crystal & symmetry & case & method & computed band gap [eV] & observed \\
\hline
SiC & P6$_{3}$/mmc & (11-20) facet, film thickness 8.6 Å & r2SCAN meta-GGA & 0.00 & bulk SiC (6H, P63mc): band gap = 3.0 eV (indirect) \\
cubic LaOF & F-43m & - & HSE06@PBE & 7.23 & - \\
YMn6Sn3SiGe2 & P-6m2 & - & DFT (PBEsol) & 0.00 & - \\
Ca$_{2}$NH & P-3m1 & - & HSE06 hybrid DFT & 2.52 & - \\
NaLi5 & P-62m & - & DFT (PBEsol) & 0.00 & - \\
NaPtInPb & F-43m & (1 1 0) facet, film thickness 9.7 Å & DFT (PBE) & 0.00 & - \\
Li4CdP2 & R-3m & - & r2SCAN meta-GGA & 0.92 & - \\
wurtzite GaN & P6$_{3}$mc & (11-20) facet, film thickness 8.0 Å & GLLB-SC & 3.43 & bulk GaN (P63mc): band gap = 3.4 eV (bulk) \\
LaSi2NbO8 & I-4m2 & - & HSE06@PBE & 4.35 & - \\
CuO & P4$_{2}$/mmc & - & vdW-DF2 & 0.00 & - \\
vacancy-ordered double perovskite Cs$_{2}$TiCl$_{6}$ & - & (1 1 1) facet, film thickness 5.9 Å & HSE06 hybrid DFT & 3.77 & Cs2TiCl6 (Fm-3m): optical gap = 2.54 eV (film, optical absorption onset) \\
wurtzite SiGe & P63mc & - & r2SCAN meta-GGA & 0.68 & Si0.5Ge0.5 (alloy, amorphous): optical gap = 1.43 eV (film, hydrogenated a-Si,Ge:H, about 50 at.% Ge, magnetron sputtered, Tauc plot) \\
HfSiC$_{2}$ & P6$_{3}$mc & (11-20) facet, film thickness 8.4 Å & HSE06@PBE & 1.26 & - \\
chalcopyrite ZnSiP$_{2}$ & I-42d & - & DFT (PBEsol) & 1.17 & band gap = 2.05 eV (chalcopyrite, single crystal, 298 K, approximate value) \\
ordered CaCl$_{1.5}$Br$_{0.5}$ & P-6m2 & (11-20) facet, film thickness 7.1 Å & revPBE+D3(BJ) & 4.32 & - \\
HfIr$_{3}$ & - & (111) surface slab, thickness of about 9 Å, with substitution of the outermost Hf by V & DFT (PBE) & 0.00 & - \\
brucite-type H$_{2}$ZnO$_{2}$ & - & 2D form, 2-layer-thick film & r2SCAN+D3(BJ) & 2.99 & - \\
CdH$_{2}$ & Fm-3m & (1 1 1) facet, film thickness 17.5 Å & HSE06 hybrid DFT & 0.00 & - \\
TiO$_{2}$ & Pnma & (0 1 0) facet, film thickness 5.7 Å & HSE06 hybrid DFT & 5.03 & TiO2 (TiO2(B)): band gap = 3.0 eV (n-type) \\
Na$_{2}$Ag$_{3}$Cl$_{5}$ & C2/m & (0 1 0) facet, film thickness 5.9 Å & HSEsol & 3.40 & - \\
t-HfO$_{2}$ & - & - & DFT (PBEsol) & 4.50 & HfO2 (phase not stated): band gap = 5.8 eV (approximate value) \\
GaAl5As6 & C2/m & (100) surface, 6.7 Å film & DFT (PBE) & 0.00 & - \\
PtZnAl4 & - & (100) film, about 9 Å thick, with Tl for the outermost Al & DFT (PBE) & 0.00 & - \\
Si$_{2}$COS & Cc & - & DFT (PBE) & 2.66 & - \\
Mg$_{2}$AgZn & Fm-3m & (1 1 0) facet, film thickness 7.0 Å & DFT (PBE) & 0.00 & - \\
rock-salt AgBr & Fm-3m & (0 0 1) facet, film thickness 8.8 Å & PBE+D3(BJ) & 0.85 & bulk AgBr (Fm-3m): band gap = 2.5 eV (powder, UV-vis diffuse reflectance) \\
Ga2Al3P3As2 & Cm & (010) surface, 7.8 Å film & HSE06@PBE & 1.93 & - \\
Cd2SeTe & P3m1 & (11-20) surface, 11.3 Å film & HSEsol & 1.94 & - \\
half-Heusler LuNiSb & - & - & HSE06 hybrid DFT & 0.39 & - \\
ordered Cd$_{0.5}$Zn$_{0.5}$S$_{0.5}$Se$_{0.5}$ & R3m & - & PBE0@PBE & 2.87 & Cd0.5Zn0.5S0.5Se0.5 (wurtzite, P63mc): band gap = 2.43 eV (film, 300 K, optical transmission) \\
CoFe & - & (110) surface slab, thickness of about 12 Å, with substitution of the outermost Fe by Mn & r2SCAN meta-GGA & 0.00 & - \\
TaSeS & P3m1 & - & PBE+D3(BJ) & 0.00 & TaSeS (phase not stated): band gap = 0 eV (a metal, no gap) \\